Simulation summary

cubic MoCl6 (Im-3m) was studied in r2SCAN+rVV10 (remark: doubtful), where its hole mass (harmonic mean over directions) equals 3.194 m_e.
Within PBEsol, cubic perovskite BaZrO3 (relaxed from orthorhombic Amm2) is found to have an energy relative to the Pm-3m structure of 0.00 meV/atom.
monoclinic Ag2CuSn (P2_1/m) (uniaxial strain ε = -0.5% along [001]) was studied in PET-OMat-S (machine-learned potential), where its volume equals 17.9 Å³ per atom.
Within r2SCAN, tetragonal InAgTe2 (P-42_1m) (+4.5% equibiaxial strain in (100), other strain components zero) is found to have an energy relative to the unstrained cell of 30.95 meV/atom and a mean in-plane stress, positive in tension of 3.374 GPa.
Within HSEsol, orthorhombic TiCr2NbO8 (Cmmm) is found to have a largest spin moment on one atom of 2.164 μB.
Within PBE, In5P3As2 (I-4m2) (-1% uniaxial strain along [100]) is found to have a volume of 27.6 Å³ per atom.
Within LDA, CoAgCu2 (P4/mmm) (at 7.5 GPa) is found to have a density of states within about 0.2 eV of the Fermi level of 0.867 states/eV per atom, a spin polarisation near the Fermi level of -68.64 % and a largest spin moment on one atom of 1.355 μB.
Within MACE-MPA-0 (machine-learned potential), rhombohedral LaSm (R-3m) is found to have a shear modulus (Hill average) of 19.30 GPa, a Young's modulus (Hill average) of 47.47 GPa, an elastic constant C11 of 58.97 GPa, an elastic constant C12 of 15.80 GPa, an elastic constant C13 of 11.91 GPa and an elastic constant C33 of 66.23 GPa.
Within PBE, ε-Ti2N (P42/mnm) is found to have a density of states within about 0.2 eV of the Fermi level of 0.492 states/eV per atom.
Within r2SCAN, CaAgAs (P63/mmc) (on the lattice of CaAuAs) (remark: without LO-TO splitting) is found to have a highest zone-center phonon of 230 cm⁻¹.
Within PBE, TiRuIrAl (P4mm) (+2.4% biaxial strain in the (110) plane) is found to have an energy relative to the unstrained cell of 19.99 meV/atom and a mean in-plane stress, positive in tension of 8.984 GPa.
Within PBE, a 2D slab of NbMoS4 (in-plane strain: -2%, biaxial) is found to have a density of states within about 0.2 eV of the Fermi level of 0.529 states/eV per atom, an energy relative to the unstrained cell of 12.30 meV/atom and a mean in-plane stress, positive in tension of -3.139 N/m.
tetragonal Pb2TiRuO6 (P4/mmm) was studied in HSE06 (remark: doubtful: a missing or small moment may come from starting with too little spin, or none), where its computed band gap equals 0.00 eV.
Within PBEsol, tetragonal ordered InP0.2As0.8 (I-4m2) is found to have a formation energy of -0.19 eV per atom.
In the lab, unstrained ZnO (adamantine, P63mc) shows a band gap of 3.3 eV (300 K). Within PBEsol, tetragonal ZnO (P4_2/mnm) (under uniaxial strain of +2% in the [001] direction, other dimensions fixed) is found to have a computed smallest direct gap of 0.656 eV.
TlSbSeTe (Pmm2) was studied in rVV10, where its density of states within about 0.4 eV of the Fermi level equals 0.505 states/eV per atom.
Experimentally, Ba2ScSbO6 (Fm-3m) has a band gap of 4.2 eV (powder, diffuse reflectance). tetragonal Ba2ScSbO6 (P4/mmm) (ordered P4/mmm structure with 33% unlike-atom pairs) was studied in AM05, where its computed band gap equals 0.35 eV.
beta-NaS (P6_3/mmc) ((0001) biaxial strain, ε = +0.5%) was studied in GW (G0W0@PBE), where its computed smallest direct gap equals 2.983 eV.
monoclinic ordered Mg0.5Cd0.5Te0.75Se0.25 (C2) ((001) biaxial strain, ε = -1.5%) was studied in HSE06@PBE, where its computed band gap equals 2.19 eV.
Within PBE, monoclinic TbPrNi2Zn (C2/m) is found to have a lattice constant a of 7.812 Å, a lattice constant b of 7.576 Å, a lattice constant c of 7.112 Å and a β of the conventional cell of 106.1 °.
orthorhombic CdSn2O5 (Cmcm) was studied in PBE, where its formation energy equals -1.45 eV per atom.
tetragonal SiSe2 (I-42d) was studied in PBE, where its lowest optical phonon at the zone centre (negative if imaginary) equals 62.11 cm⁻¹.
Within PBE, monoclinic Pt3Pd5Ge8 (Pm) ((100) biaxial strain, ε = +1%) is found to have a lattice constant a of 5.747 Å, a lattice constant b of 3.715 Å, a lattice constant c of 12.64 Å, a density of 10.45 g/cm³, a mean distance to the nearest neighbour of 2.514 Å and a shortest distance from Pd to its first shell of neighbours of 2.508 Å.
tetragonal LiCdH2 (P4/mmm) was studied in PBEsol, where its volume equals 11.5 Å³ per atom.